When NaSbTe₂ in No. 15 is calculated with HSE06, the calculated band gap is 0.72 eV. Measurements on NaSbTe2 (alloy, Fm-3m) find a band gap of 0.47 eV.